DFT results

| compound | symmetry | case | theory | remark | result | measured |
|---|---|---|---|---|---|---|
| YLuSbBi | R3m | - | MACE-MPA-0 (machine-learned potential) | - | wavenumber of the lowest-lying optical phonon at the Brillouin zone centre (negative if imaginary) 90.82 cm-1 | - |
| Hf2TiS6 | C2/m | - | LDA | doubtful: it includes the strain energy of another functional's geometry | E_form -1.61 eV/atom | - |
| Cd2MnZnTe4 | Cm | uniaxial [100] strain of +2% | SevenNet-0+D3(BJ) (machine-learned potential) | - | strain energy per atom 1.377 meV atom⁻¹; uniaxial stress (tension positive) 0.715 GPa | - |
| Al6C3P2 | R-3m | - | MACE-MPA-0 (machine-learned potential) | - | E_form -0.20 eV/atom | - |
| TaNb3P4 | Cc | Cc order with 38% unlike pairs | PBEsol | - | E − E(C2 ordering) 0.061 meV atom⁻¹ | - |
| InNi2Sb | P-6m2 | - | revPBE | doubtful: it includes the strain energy of another functional's geometry | E_form -0.19 eV/atom | - |
| La2NiVO6 | P4/mmm | - | PET-OMat-S (machine-learned potential) | - | wavenumber of the lowest-lying optical phonon at the Brillouin zone centre (negative if imaginary) -46.35 cm-1 | - |
| TaInPCl | - | sheet, +1.5% biaxial strain in its plane | MACE-MPA-0 (machine-learned potential) | - | wavenumber of the lowest-lying optical phonon at the Brillouin zone centre (negative if imaginary) 22.88 cm-1 | - |
| tungsten disulfide (WS2) | - | two-dimensional crystal | MACE-MPA-0+D3(BJ) (machine-learned potential) | - | mean 2D Young's modulus 153.7 N/m | - |
| cubic barium disilicide | - | - | r2SCAN | - | cell volume per atom 25.5 Å³ per atom | BaSi2 (P-3m1): volume 25.20 Å³/atom (diffraction) |
| GaAlO3 | R3c | uniaxially strained by -3% along [0001], zero transverse strain | PBEsol | - | theoretical min. direct gap 3.925 eV | GaAlO3 (alloy, R-3c): band gap 6.45 eV (film, XPS energy-loss onset) |
| cubic lithium bismuthide | - | uniaxial [111] strain of -2.25% | PBEsol0 | - | theoretical min. direct gap 2.277 eV | - |
| Cs2AgYCl6 | Fm-3m | - | AM05 | - | cell volume per atom 30.6 Å³ per atom | - |
| BaPb2Sn3O9 | P4/mmm | +1% biaxial strain in the (001) plane | PBE | - | cell length a 4.190 Å; length of lattice vector c 12.35 Å; mass density 8.053 g/cm³; average nearest-neighbour interatomic distance 2.245 Å; d_min(Sn–first shell) 2.043 Å; maximum distance from Sn to its first-shell neighbors 2.095 Å | - |
| hcp Al | P63/mmc | - | EAM (force field) | - | wavenumber of the lowest-lying optical phonon at the Brillouin zone centre (negative if imaginary) 119.6 cm-1 | - |
| Cd3MnAs2I2 | P3m1 | AFM stacking of FM (10-10) layers | HSE06 | - | theoretical energy gap 0.72 eV | - |
| In4Ga4SSe7 | Pm | +2.4% uniaxial strain along [010] | HSE06@PBE | - | theoretical energy gap 1.01 eV | - |
| PbLaAlO4 | I4mm | - | PBEsol | - | Debye temperature (elastic) 394.7 K | - |
| La2CoAlO6 | P4/mmm | under biaxial strain of +1% in the (100) plane | PBE | doubtful: the k-mesh, or the interpolation on it, may be too coarse | net spin moment 0.02 μB/atom | - |
| lanthanum aluminate (LaAlO3) | P3m1 | - | HSE06 | - | theoretical min. direct gap 4.366 eV | LaAlO3 (perovskite, R-3c): band gap 5.6 eV |
| Y2Sc2GaN5 | R3m | - | PBEsol | - | directional harmonic mean hole mass ⟨1/mh*⟩⁻¹ 0.577 m_e | - |
| Cu6GaSi | Pmm2 | - | PBEsol+D3(BJ) | - | DOS within ~0.2 eV of EF 0.271 states/eV per atom | - |
| HgPb2TeO6 | Fm-3m | - | PBEsol | - | cell volume per atom 14.4 Å³ per atom | - |
| ordered Ge0.25Si0.75O2 | C2 | under biaxial strain of +1% in the (100) plane | PBE | - | theoretical min. direct gap 5.015 eV | - |